DFT results

Formula	Space group	Case	Functional	Mean atomic volume [Å3/atom]	experiment
tetragonal LaTeCl	No. 129	-2.4% uniaxial strain along [110]	SCAN	28.3	-
AlBNP	P-6m2	-2% biaxial strain in the (0001) plane	PBE+D3	14.3	-
wurtzite InSb	-	-	PBE	36.5	InSb (F-43m): volume 34.12 Å³/atom (diffraction)
delta-WC	-	-	PBE	10.6	volume 10.38 Å³/atom (diffraction)
hexagonal InGaO₃	No. 194	-1.6% biaxial strain in the (0001) plane	r2SCAN	11.3	unstrained InGaO3 (P63/mmc): volume 11.42 Å³/atom (diffraction)
PtNi3	R-3m	spins alternating (11-20) planes	PBEsol	11.8	-
half-Heusler ThPtSn	-	-	PET-OMat-S (machine-learned potential)	26.4	-
Sr2ZnMoO6	Fm-3m	-3% biaxial strain in the (110) plane	PET-MAD-S 1.6 (machine-learned potential)	12.0	unstrained Sr2ZnMoO6 (I4/m): volume 12.46 Å³/atom (diffraction)